Simulation summary

crystal  symmetry  system  measured  theory  remark  result
Hf2Ti2N3  Imm2  -  -  HSE12  doubtful: the average over energy may be far from the value at the Fermi level itself, and can even change the other way  DOS within ~0.2 eV of EF 0.258 states/eV per atom
Mo2Mn3Si  R-3m, rhombohedral  at the lattice parameters of Nb2Mn3Si  -  WC  -  DOS within ~0.2 eV of EF 0.951 states/eV per atom; spin polarization near EF 45.82 %; maximum site-projected spin moment 1.613 μB
Si5C  Imm2, orthorhombic  at a pressure of 1.5 GPa  -  r²SCAN  -  DOS within ~0.2 eV of EF 0.048 states/eV per atom
Sc3Pd2Mg  P4/mmm  -  -  vdW-DF3-opt1  -  DOS within ~0.2 eV of EF 0.743 states/eV per atom
ZrVNb2N4  P3m1, trigonal  at the lattice parameters of ZrTaNb2N4  -  PBEsol  -  DOS within ~0.2 eV of EF 0.282 states/eV per atom
MnPd2Pb  Fm-3m, cubic  at the lattice parameters of MnPd2Sn  -  HSE06  -  DOS within ~0.2 eV of EF 0.309 states/eV per atom; spin polarization near EF -4.97 %; maximum site-projected spin moment 4.497 μB
HfTaGa  P4/nmm, tetragonal  -  -  WC  -  DOS within ~0.2 eV of EF 0.753 states/eV per atom
CaAg3Si2  Cmmm  on the lattice of CaAg3Ga2  -  r²SCAN  -  DOS within ~0.2 eV of EF 0.315 states/eV per atom; free-carrier plasma energy averaged over all directions 5.781 eV; product of resistivity and electron mean free path, averaged over directions 13.74 10⁻¹⁶ Ω m²
Mg2Sc3Ag  P4/mmm, tetragonal  -  -  r²SCAN  -  DOS within ~0.2 eV of EF 0.874 states/eV per atom; free-carrier plasma energy averaged over all directions 3.908 eV; free-carrier plasma energy in the ab plane 4.069 eV; c-axis unscreened plasma energy 3.565 eV; product of resistivity and electron mean free path, averaged over directions 12.86 10⁻¹⁶ Ω m²; ρλ figure of merit for basal-plane transport 11.63 10⁻¹⁶ Ω m²
ZrHfPt  P4/nmm, tetragonal  -  -  PBEsol  -  DOS within ~0.2 eV of EF 0.518 states/eV per atom; GH 63.96 GPa; Hill-averaged Young's modulus 168.9 GPa; C11 249.4 GPa; C12 120.9 GPa; C13 126.5 GPa
W2Si  I4/mcm, tetragonal  -  -  rMS-RPBEl  -  DOS within ~0.2 eV of EF 0.579 states/eV per atom
BaPtIrGe2  I-4m2, tetragonal  -  -  r²SCAN  -  DOS within ~0.2 eV of EF 0.379 states/eV per atom
AgCo4Sn  F-43m  -  -  LDA  -  DOS within ~0.2 eV of EF 1.582 states/eV per atom; spin polarization near EF -63.57 %; maximum site-projected spin moment 1.417 μB
SnSi3  Pmma  -1% uniaxial strain along [001]  -  optB86b-vdW  -  DOS within ~0.2 eV of EF 0.110 states/eV per atom
Mo2InC  P-6m2  -  -  mBEEF  -  DOS within ~0.2 eV of EF 0.530 states/eV per atom; Fermi velocity averaged over the Fermi surface 3.969 10⁵ m/s
Zr3TiIn2C2  P3m1, trigonal  -  -  HSE06  -  DOS within ~0.2 eV of EF 0.219 states/eV per atom
VRuO4  Cmmm, orthorhombic  at the lattice parameters of TaRuO4  -  AM05  doubtful: the cell isn't fully relaxed  DOS within ~0.2 eV of EF 0.991 states/eV per atom; spin polarization near EF 37.13 %; maximum site-projected spin moment 0.634 μB
MgSc2Co2  Immm, orthorhombic  at a pressure of 1.5 GPa  -  LDA  -  DOS within ~0.2 eV of EF 0.697 states/eV per atom
delafossite PtCoO2  -  at a pressure of 15 GPa  -  vdW-DF3-opt2  -  DOS within ~0.2 eV of EF 0.137 states/eV per atom
HfV4  C2/m, monoclinic  -  -  r²SCAN  doubtful: it relaxed to a cell whose proportions differ from the given one's by over 8%  DOS within ~0.2 eV of EF 1.189 states/eV per atom; GH 35.42 GPa; Hill-averaged Young's modulus 98.68 GPa; Poisson's ratio (Hill) 0.393; isotropic aggregate VP 4.883 km s⁻¹; S-wave velocity of the polycrystalline material 2.049 km s⁻¹
Rh5Pb3  Cmmm, orthorhombic  -  -  AM05  -  DOS within ~0.2 eV of EF 0.626 states/eV per atom
Ti3Ir2NiGa2Al  Amm2, orthorhombic  -  -  r²SCAN  -  DOS within ~0.2 eV of EF 0.227 states/eV per atom
ZrGeSb  P4/nmm, tetragonal  ε_[001] = +1%, uniaxial  -  HISS  -  DOS within ~0.2 eV of EF 0.273 states/eV per atom; E_strain 1.324 meV per atom; σ_uniaxial (tensile > 0) 2.136 GPa
RuPt  P4/mmm, tetragonal  strained +5.4% in shear between [100] and [001]  -  LDA  -  DOS within ~0.2 eV of EF 1.317 states/eV per atom; Fermi velocity averaged over the Fermi surface 4.873 10⁵ m/s; E_strain 30.09 meV per atom; shearing stress 12.49 GPa
Hf2Ta2C3N  Pmmm  -  -  LDA  -  DOS within ~0.2 eV of EF 0.221 states/eV per atom
LaCu2P2  I4/mmm, tetragonal  -  -  optB88-vdW  -  DOS within ~0.2 eV of EF 0.318 states/eV per atom
NbRu3  Pmm2  -  -  r2SCAN+SOC  -  DOS within ~0.2 eV of EF 0.987 states/eV per atom; Fermi velocity averaged over the Fermi surface 3.847 10⁵ m/s; relative energy E_rel (reference: P63/mmc structure) 61.44 meV per atom
ScRu2RhB2  Cmmm  -  -  HSE06  -  DOS within ~0.2 eV of EF 0.326 states/eV per atom
Pt  Fm-3m  +2% uniaxial strain along [111]  unstrained Pt (Fm-3m): plasma energy 5.15 eV (Drude fit by eye to infrared optical constants), plasma energy 5.1 eV, plasma energy 6.6 eV (300 K, infrared Drude fit)  WC  -  DOS within ~0.2 eV of EF 1.814 states/eV per atom; Fermi velocity averaged over the Fermi surface 4.205 10⁵ m/s; free-carrier plasma energy averaged over all directions 8.782 eV; free-carrier plasma energy in the ab plane 8.985 eV; c-axis unscreened plasma energy 8.363 eV; product of resistivity and electron mean free path, averaged over directions 3.522 10⁻¹⁶ Ω m²
SrPtAs  I41md, tetragonal  -  -  AM05  -  DOS within ~0.2 eV of EF 0.389 states/eV per atom; relative energy E_rel (reference: P63/mmc structure) -13.07 meV per atom
Sr2Ga2Al  Immm  -  -  optB86b-vdW  -  DOS within ~0.2 eV of EF 0.703 states/eV per atom
Sr4PtPd  C2/m, monoclinic  at the lattice parameters of Ba4PtPd  -  PBEsol  -  DOS within ~0.2 eV of EF 0.416 states/eV per atom